DFT results

1. InAl6P7 (R3m), uniaxially strained by -1% along [11-20]: hybrid DFT (HSE06) average lateral strain 0.251 %
2. Cu4ZnHgSn2Se4Te4 (Amm2): WC density of electronic states g(E) within roughly 0.4 eV on either side of the Fermi level 0.202 states/eV per atom
3. RbKGeF6 (P312): DFT (PBEsol) calculated density 3.006 g/cm^3, mean nearest-neighbor separation 2.021 Å, a 6.110 Å, c lattice constant 5.317 Å, average distance from the K site to its 6 nearest neighbors 2.583 Å
4. C22H8NiO6S12 (P2_1/c), at a pressure of 3 GPa: r2SCAN+D3(BJ) a 8.318 Å, lattice parameter b 21.12 Å, c lattice constant 6.890 Å, calculated density 2.241 g/cm^3, mean nearest-neighbor separation 1.339 Å, shortest C nearest-neighbour distance 1.078 Å [measured: C22H8NiO6S12 (P21/c): a = 8.634, b = 21.586, c = 7.596 Å (X-ray diffraction, on the paper's own axes)]
5. Ti2CoPt2CuAl2 (P-4m2), under +4.5% shear between [001] and [100]: DFT (r2SCAN) (remark: not the ground state) magnetic moment per atom 0.26 μB per atom
6. La2CoCrO6 (R-3): PBEsol+U+SOC magnetic moment per atom 0.30 μB per atom
7. Rh6CuNiGa8 (I4/mmm): DFT (r2SCAN) density of electronic states g(E) within roughly 0.4 eV on either side of the Fermi level 0.354 states/eV per atom
8. MnCu7 (I4/mmm), on the lattice of MnPt7: DFT (PBEsol) magnetic moment per atom 0.00 μB per atom
9. ZrSnS4 (P-4m2), uniaxially strained by -3% along [001]: SCAN0 calculated Eg (direct) 2.765 eV
10. Hf2CN4 (P-3m1), +2% (0001) biaxial strain: DFT (PBEsol) effective mass of electrons 1.06 m_e
11. In4GaP5 (I-4): OFR2 effective mass of electrons 0.07 m_e
12. Co2Al3 (P-3m1): DFT (PBEsol) lowest zone-center optical phonon frequency (negative if imaginary) 203.5 1/cm
13. Pd4Au2Ag3 (C2/m): DFT (PBEsol) atomic volume 15.7 A^3/atom
14. BaGe3Te4 (Pm): B3LYP calculated Eg (direct) 1.441 eV
15. VNbCo6 (P-6m2): rVV10 formation energy from the elements -0.17 eV/atom
16. Sn5S4Se6 (C2/m): TPSS (remark: doubtful: it includes the strain energy of another functional's geometry) formation energy from the elements -0.40 eV/atom